Crystal  Space group  Case  observed  Theory  Remark  Work function Φ [eV]
Ge1 Si1 W1  I4mm, tetragonal  (110) surface, d_slab = 9.2 Å  -  DFT (PBEsol)  -  4.44
Mg  Fm-3m  (001) surface, 11.3 Å film  Mg (P63/mmc): work function 3.66 eV  DFT (PBE)  -  3.50
C1 N1 Nb2  Imm2, orthorhombic  (100) surface, d_slab = 4.5 Å  -  r2SCAN meta-GGA  -  3.93
delta′-Ti2N  -  (001) surface, d_slab = 8.9 Å  -  DFT-LDA  -  3.77
Nb1 Se2  -  As incorporated on the Se sublattice (AsSe) in a sheet, with 3.12% arsenic  -  DFT (PBEsol)  doubtful: the cells may differ in a second way, such as a distortion that only some of them made, so their differences needn't come from the stated change  5.52
TiSnS2Se2  P2/m  sheet, 1 layer  -  PBE+D3(BJ)  -  5.82
B1 C5 Li1  Amm2, orthorhombic  (010) surface, d_slab = 3.8 Å  -  DFT (PBE)  -  5.68
rhombohedral MoB2  -  (11-20) surface, d_slab = 9.0 Å  -  DFT-LDA  -  5.30
Al2 In1  P-3m1, trigonal  (10-10) surface, d_slab = 13.3 Å  -  PBE+D3(BJ)  -  3.95
SrAgNiAs2  I-4m2  (100) surface, 6.4 Å film  -  DFT (PBE)  -  3.87
Ge1 Mo1 Si1  I4mm, tetragonal  (100) surface, d_slab = 9.8 Å  -  DFT (PBE)  -  4.67
monoclinic TiO  -  (100) surface, d_slab = 5.3 Å  TiO (phase not stated): work function 4.7 eV (photoemission spectroscopy)  r2SCAN meta-GGA  -  2.74
HfTiSi4  Amm2  (010) surface, 3.6 Å film  -  r2SCAN meta-GGA  -  4.62
Ir1 Ru1  P-6m2, hexagonal  (11-20) surface, d_slab = 8.1 Å  -  DFT-LDA  -  5.11
C2 Cu1 N2 S2  P-1, triclinic  2D form, 1L nanosheet  -  DFT (PBEsol)  not the ground state; doubtful: the run may have ended in a false, metastable or unconverged electronic or spin state  5.75
As3 Nb2 P1  Cm, monoclinic  (010) surface, d_slab = 8.3 Å  -  rev-vdW-DF2  doubtful  4.67
Si1 Ti1  -  slab model of the (100) surface, ~11 Å thick, outermost Ti replaced by Ta  -  DFT (PBE)  -  4.07
Ba1 Pt1 Si3  I4mm, tetragonal  (100) surface, d_slab = 6.6 Å  -  DFT (PBEsol)  -  3.71
rock-salt HfC  -  (001) surface, d_slab = 16.3 Å  HfC (Fm-3m): work function 4.63 eV  DFT-LDA  -  4.52
Cu2 La1  P6/mmm, hexagonal  (11-20) surface, d_slab = 6.4 Å  -  DFT (PBEsol)  -  3.38
alpha′-Ag3In  Pm-3m  (111) surface, 12.2 Å film  -  DFT (PBE)  -  4.34
Cd1 O1  Fm-3m, cubic  (110) surface, d_slab = 6.8 Å  -  DFT-LDA  -  5.04
Bi2 Ge1 Te4  -  Cd incorporated on the Bi sublattice (CdBi) in a sheet, at an equibiaxial in-plane strain of +1%, 1 of every 8 replaced  -  DFT (PBE)  doubtful: the k-mesh, or the interpolation on it, may be too coarse  4.61
Fe2 Si1  P-3m1, trigonal  (10-10) surface, d_slab = 6.7 Å  -  DFT (PBEsol)  -  4.70